First-principles data

| crystal | symmetry | system | theory | remark | volume [Å³/atom] | measured |
|---|---|---|---|---|---|---|
| cubic Cu2O | Pn-3m | - | PBEsol+D3(BJ) | - | 12 | volume = 12.96 Å³/atom (diffraction) |
| orthorhombic Hf2TiWO8 | Pmmm | under uniaxial strain of +2.4% in the [100] direction | GGA-PBEsol | - | 12 | - |
| trigonal ordered SnS0.6Se1.4 | P3m1 | +3% (0001) biaxial strain | rev-vdW-DF2 | - | 26 | - |
| CdI2-type HfSe2 | - | - | optB88-vdW | - | 26 | - |
| Ti3VO6 | Pm | - | PET-OMat-S (machine-learned potential) | doubtful: it relaxed to a cell whose proportions differ from the given one's by over 8% | 11 | - |
| B2 NiSi | - | - | SevenNet-l3i5 (machine-learned potential) | - | 11 | NiSi (Pnma): volume = 12.09 Å³/atom (diffraction) |
| monoclinic ordered MoS1.5Se0.5 | C2/m | +0.8% (100) biaxial strain | PBE+D3(BJ) | - | 18 | - |
| monoclinic Bi3SbTe6 | Cm | - | GFN1-xTB (tight binding) | - | 30 | - |
| orthorhombic ScZrTaV | Pmm2 | +2.25% (001) biaxial strain | GGA-PBE | - | 20 | - |
| trigonal MgBeO2 | P3m1 | under uniaxial strain of +1% in the [1-100] direction | GGA-PBEsol | - | 9 | - |
| monoclinic OsRuAs4 | P2/m | under uniaxial strain of -0.75% in the [001] direction | PET-MAD-S 1.6 (machine-learned potential) | - | 17 | - |
| C15 ZrZn2 | Fd-3m | - | GGA-PBE | - | 17 | volume = 16.86 Å³/atom (diffraction) |
| monoclinic Pd4Au3Ag | C2/m | - | MACE-MPA-0 (machine-learned potential) | - | 17 | - |
| monoclinic MnAuSi | Cm | - | GGA-PBE | - | 15 | - |
| orthorhombic Ba2YGaTe5 | Cmc21 | under uniaxial strain of -1.2% in the [001] direction | CHGNet 0.3.0+D3(BJ) (machine-learned potential) | - | 34 | unstrained Ba2YGaTe5 (Cmc21): volume = 34.73 Å³/atom (153 K, diffraction) |
| Zn4S2SeTe | Pmm2 | - | TPSS | - | 23 | - |
| tetragonal PbTiO3 | P4mm | -1.2% biaxial strain in the (110) plane | GGA-PBE | - | 14 | unstrained PbTiO3 (P4mm): volume = 12.67 Å³/atom (158 K, diffraction) |
| Li2IBr | P4/mmm | - | r²SCAN | - | 24 | - |
| CsCl-type RbBr | Pm-3m | - | MACE-MPA-0 (machine-learned potential) | - | 37 | RbBr (Fm-3m): volume = 40.65 Å³/atom (diffraction) |
| CaCo4O8 | R-3m | +1% uniaxial strain along [0001] | PET-OMat-S (machine-learned potential) | - | 12 | - |
| GeSi6 | R3m | - | GFN1-xTB (tight binding) | - | 22 | - |
| RuCo2NiSi8 | Cm | -1% uniaxial strain along [001] | GGA-PBEsol | - | 13 | - |
| CuZnS2 | Pmc21 | -2.25% uniaxial strain along [100] | PET-OMAD-S (machine-learned potential) | - | 18 | - |
| orthorhombic ordered Sn0.25Si0.75C | Amm2 | under uniaxial strain of +0.8% in the [100] direction | GGA-PBEsol | - | 12 | - |
| rhombohedral Zn7S2Se5 | R3m | under uniaxial strain of +1.5% in the [0001] direction | DFT-LDA | - | 21 | - |
| Ga2S2Te | I41md | - | GGA-PBEsol | - | 25 | - |
| La2ZnSnO6 | Fm-3m | - | MACE-MPA-0+D3(BJ) (machine-learned potential) | - | 13 | - |
| GaGe2SbTe5 | P3m1 | - | DFT-LDA | - | 27 | - |
| trigonal ordered In0.5Al0.5P | P3m1 | under uniaxial strain of +2% in the [1-100] direction | SevenNet-l3i5 (machine-learned potential) | - | 24 | - |
| rhombohedral NaBiO3 | R3c | - | GGA-PBEsol | - | 13 | NaBiO3 (R-3): volume = 14.30 Å³/atom (diffraction) |
| SrSnO3 | P4/mbm | +0.8% biaxial strain in the (001) plane | MACE-MPA-0 (machine-learned potential) | - | 14 | unstrained SrSnO3 (Pnma): volume = 13.07 Å³/atom (diffraction) |
| orthorhombic CeNi4Si | Cmmm | - | GGA-PBE | - | 14 | - |